{"formula": "Ag8AlAs7Se16", "sg": "P-1, no. 2", "xc": "r²SCANh", "calculated energy gap [eV]": 0.95}
{"formula": "Ni4P4VZr4", "sg": "I4/m, no. 87", "xc": "r2SCAN", "ρ [g/cm^3]": 6.98, "decomposition energy (negative if stable) [meV per atom]": 69, "atomisation energy per atom [eV atom⁻¹]": 5.68, "electronic DOS g(EF) [per eV per atom]": 0.66}
{"formula": "Ag6MgS4", "sg": "P42/nmc, no. 137", "xc": "r2SCAN", "E_form [eV atom⁻¹]": -0.36}
{"formula": "BaZrN2", "sg": "P4/nmm", "case": "bands: hse06, direction: fastest, kelvin: 300, field: 100, length: 50", "xc": "ensemble Monte Carlo (on r²SCAN's valleys corrected by HSE06)", "electron drift velocity at 100 kV/cm [10⁷ cm/s]": 1.26, "average carrier energy for electrons under a 100 kV/cm applied field [eV]": 0.058, "transient electron drift velocity averaged over the initial 50 nm at 100 kV/cm [10⁷ cm/s]": 1.20, "electron mobility parallel to the electric field (Monte Carlo) [cm² V⁻¹ s⁻¹]": 180}
{"formula": "F2O2Sr2", "sg": "C2/m, no. 12", "xc": "an optimally tuned hybrid (PBE-based)", "tuned short-range Hartree–Fock exchange fraction [%]": 38.3, "⟨r²⟩ − ⟨r⟩² of the Wannier function used for tuning [Å²]": 1.99}
{"formula": "Ag5IrSc6", "sg": "Cmmm, no. 65", "case": "(001) surface plane", "xc": "r2SCAN", "surface energy per unit area [J m⁻²]": 1.31}
{"formula": "AsHgInSe", "sg": "R3m, no. 160", "xc": "HSE06", "calculated minimum direct energy gap [eV]": 0.17, "bandgap calculated with spin–orbit coupling (SOC) [eV]": 0.05}
{"formula": "hafnium pentatelluride", "sg": "Cmcm, no. 63", "case": "(010) surface plane", "xc": "vdW-DF3-opt2", "surface energy per unit area [J m⁻²]": 0.15}
{"formula": "Al3BC3", "sg": "P63/mmc, no. 194", "case": "(10-10) surface plane", "xc": "band alignment in G0W0 (on r²SCAN's bands)", "remark": "the crystal distorts in a learned potential", "E_vac − E_VBM (G0W0, lowest-energy surface) [eV]": 5.73, "G0W0 electron affinity [eV]": 2.65}
{"formula": "Y4Ti3SnO14", "sg": "R-3m", "xc": "HSE06", "calculated energy gap [eV]": 4.77}
{"formula": "stibnite-type BiSbSe3", "xc": "the Wannier-Mott model (on r²SCAN's masses and permittivity)", "remark": "by the Wannier-Mott model", "calculated exciton binding energy Eb accounted for in the optical band gap [eV]": 0.03}
{"formula": "CaCuPd", "sg": "Pnma, no. 62", "xc": "r2SCAN", "calculated energy gap [eV]": 0.00}
{"formula": "Rb2Te3", "sg": "Pnma, no. 62", "xc": "r²SCAN+rVV10", "E_form [eV atom⁻¹]": -0.87}
{"formula": "Bi4La2Zn", "sg": "P-4m2, no. 115", "case": "elements: metals", "xc": "r2SCAN", "remark": "another defect is cheaper", "lowest antisite pair formation energy [eV]": 2.24}
{"formula": "Nb2S", "sg": "C2/m", "case": "(001) surface", "xc": "RPBE", "DFT (RPBE) adsorption energy for H* [eV]": -0.12, "DFT (RPBE) adsorption energy for Cl* [eV]": -1.37, "ΔE_H* − ΔE_Cl* (RPBE) [eV]": 1.25}
{"formula": "Lu2O7V2", "sg": "C2/m, no. 12", "measured": "Lu2O7V2 (Fd-3m): ordered moment 0.97 μB (powder, for V, 5 K, SQUID saturation moment per V); Lu2O7V2 (pyrochlore, Fd-3m): saturation moment per atom 0.169 μB (4.2 K)", "xc": "r2SCAN", "remark": "the magnetic order is undecided", "largest local moment [μB]": 0.77, "μ0M [T]": 0.15, "ferromagnetic stabilization energy relative to the lowest competing magnetic order [meV per magnetic atom]": 0.0}
{"formula": "platinum disulfide", "sg": "P-3m1, no. 164", "case": "interstitial Al", "xc": "r²SCAN+rVV10, against HSE06's band edges", "remark": "relaxed again to a c axis 8% longer than its try's", "donor ionisation energy (EC − ED) [eV]": 0.04, "depth of the defect's deepest level from the nearer band edge [eV]": 0.60}
{"formula": "KGd(CO3)2", "sg": "Pmc21", "case": "(110) surface", "xc": "r2SCAN", "E_vac − E_VBM [eV]": 5.27}
{"formula": "Ra4CaHf5O15", "sg": "R-3m", "xc": "r2SCAN", "E_form [eV atom⁻¹]": -3.54}
{"formula": "CaMo2O4", "sg": "I-4m2, no. 119", "xc": "r2SCAN", "ρ [g/cm^3]": 6.02, "decomposition energy (negative if stable) [meV per atom]": 172, "atomisation energy per atom [eV atom⁻¹]": 5.73}
{"formula": "Se9Sn2Sr4", "sg": "Pbam, no. 55", "measured": "volume 27.64 Å³/atom (293 K, diffraction)", "xc": "r²SCAN+rVV10", "volume [Å^3/atom]": 27.7}
{"formula": "CaLa17Sc6O36", "sg": "P1", "xc": "r2SCAN", "remark": "the magnetic order is undecided", "largest local moment [μB]": 0.07, "μ0M [T]": 0.01, "magnitude of the spin polarisation P at the Fermi energy [%]": 56}
{"formula": "LiAl3As2Te2", "sg": "P-4m2", "xc": "r2SCAN", "calculated energy gap [eV]": 1.69}
{"formula": "niobium arsenide", "sg": "P-6m2, no. 187", "case": "(11-21) surface plane", "xc": "r2SCAN", "work function [eV]": 4.03}